Simulation summary

crystal; space group; system; theory; remark; result; lab value
S₄SnW; P-6m2, hexagonal; -; r2SCAN+D3(BJ); -; electronic DOS in a window of about ±0.2 eV centered on the Fermi energy 0.057 states/eV per atom; -
ordered Cd₀.₇₅Zn₀.₂₅S₀.₇₅Te₀.₂₅; R3m, rhombohedral; -; r2SCAN meta-GGA; -; formation enthalpy -0.75 eV per atom; -
AgCu2AsSe4; Pmn21; on the lattice of AgCu2AsS4; r2SCAN meta-GGA; without LO-TO splitting; top zone-centre optical mode 225 1/cm; -
Cs₃F₄Tl; R3m, rhombohedral; -; PET-MAD-S 1.6 (machine-learned potential); -; lowest ω_opt(Γ) (< 0 if imaginary) 27.56 1/cm; -
ordered Ga₀.₆Al₀.₄N; I-4m2, tetragonal; at p = 6 GPa; r2SCAN meta-GGA; -; "cell parameter a 3.121 Å; c-axis length 22.00 Å; density ρ 5.165 g/cc; mean nearest-neighbour distance 1.902 Å; smallest first-neighbour distance of gallium 1.926 Å; maximum first-shell bond length around gallium 1.933 Å"; -
SrInGe; C2/m; -; r2SCAN+D3(BJ); doubtful: it includes the strain energy of another functional's geometry; formation enthalpy -0.59 eV per atom; -
Al₄CuPt₂; P4/mmm, tetragonal; -; PET-MAD-S 1.6 (machine-learned potential); -; formation enthalpy -0.83 eV per atom; -
CrSe₂; Pa-3, cubic; -; HISS; -; calculated electronic band gap 0.00 eV; CrSe2 (1H (trigonal prismatic) monolayer, P63/mmc): band gap = 0.75 eV (monolayer, film, nanostructure, scanning tunneling spectroscopy)
BaLuTe2; P4/mmm; on the lattice of BaLaTe2; optB86b-vdW; -; "electronic DOS in a window of about ±0.2 eV centered on the Fermi energy 0.640 states/eV per atom; mean Fermi velocity ⟨v_F⟩ 5.098 10⁵ m/s"; -
Al₂In₂N₃P; P3m1, trigonal; -; PET-OMAD-S (machine-learned potential); -; formation enthalpy -0.36 eV per atom; -
Rh₅Ti; Cmmm, orthorhombic; -; r2SCAN meta-GGA; without LO-TO splitting; top zone-centre optical mode 257 1/cm; -
ordered Cd₀.₂₅Mg₀.₇₅S₀.₅Te₀.₅; Pm, monoclinic; under biaxial strain of +1.5% in the (001) plane; PET-MAD-S 1.6 (machine-learned potential); -; mean atomic volume 28.9 Å³ per atom; -